We ran GGA-PBEsol on SnGaScMgN4 (Pm) (+3.6% biaxial strain parallel to (100)) (remark: doubtful) and found that its ε(0) is 13.4.
When YSc2InN4 (I-4m2) (+1.5% biaxial strain in the (001) plane, other dimensions held) is calculated with r2SCAN meta-GGA (remark: doubtful), the ε(0) is 114.5.
We ran GGA-PBE on Hf3GeO8 (P-43m) and found that its ε(0) is 21.2.
We ran GGA-PBEsol on Mg2CaSb2 (P-3m1) (-1.2% biaxial strain parallel to (10-10)) (remark: doubtful) and found that its ε(0) is 16.5.
When MgKSb (P4/nmm) (-3% biaxial strain parallel to (110)) is calculated with DFT-LDA (remark: doubtful), the ε(0) is 11.8.
We ran GGA-PBEsol on GaScB2N4 (P-42m) and found that its ε(0) is 14.1.
When ZrPN3 (Amm2) is calculated with GGA-PBEsol (remark: doubtful), the ε(0) is 17.8.
We ran r2SCAN meta-GGA on TiCaO3 (P4mm) and found that its ε(0) is 44.4. Experiment gives TiCaO3 (Pnma) a static permittivity of 160 (ceramic, microwave frequency).
We ran PBE+D3(BJ) on MoWO4 (Cm) (at 3 GPa) and found that its ε(0) is 11.3.
When ZnMgO2 (P-4m2) (under biaxial strain of -3% in the (001) plane, other dimensions fixed) is calculated with DFT-LDA, the ε(0) is 6.4.
We ran GGA-PBEsol on calcite-type CdCO3 and found that its ε(0) is 10.1.
When α-quartz-type CO2 is calculated with GGA-PBEsol, the ε(0) is 8.4. As measured, CO2 (Pa-3) has a static permittivity of 2.12 (polycrystal, 96% dense, time-domain reflectometry).
We ran GGA-PBEsol on AlGa3P4 (P3m1) and found that its ε(0) is 12.0.
When β-PbF2 is calculated with GGA-PBE, the ε(0) is 32.7. As measured, it has a static permittivity of 29 (fluorite, single crystal, 298 K).
We ran GGA-PBEsol on anticotunnite Rb2S and found that its ε(0) is 9.5.
When alpha-In2CdSe4 (+2.25% shear deformation between [110] and [001]) is calculated with GGA-PBEsol (remark: doubtful), the ε(0) is 11.8.
We ran GGA-PBEsol on γ-P3N5 (Imm2) (under biaxial strain of +2.4% in the (001) plane, other dimensions fixed) and found that its ε(0) is 10.6. Experimentally, P3N5 (amorphous) has a static permittivity of 4.4 (film, 298 K, plasma-deposited, independent of frequency).
When orthorhombic tridymite (SiO2) (C2221) (under biaxial strain of +2.4% in the (001) plane, other dimensions fixed) is calculated with GGA-PBE, the ε(0) is 3.9. As measured, unstrained SiO2 (amorphous, vitreous silica) has a static permittivity of 3.8 (293 K).
When HfO2 (P42/nmc) is calculated with GGA-PBE, the ε(0) is 135.0. Experimentally, HfO2 (phase not stated) has a static permittivity of 25 (gate dielectric).
When Al2Ga3InP6 (P-4m2) (-2% biaxial strain parallel to (110)) is calculated with GGA-PBEsol (remark: doubtful), the ε(0) is 12.2.
When Al5P2As3 (I-4m2) (+1% uniaxial strain parallel to [100]) is calculated with GGA-PBEsol, the ε(0) is 11.2.
We ran DFT-LDA on palmierite-type Sr3P2O8 and found that its ε(0) is 18.5.
We ran GGA-PBEsol on α-LiAlO2 (R-3m) (+1.5% biaxial strain in the (0001) plane, other dimensions held) and found that its ε(0) is 12.4.
We ran GGA-PBEsol on CaCl2-type CaBr2 (Pnnm) (+0.5% uniaxial strain parallel to [010]) and found that its ε(0) is 7.5.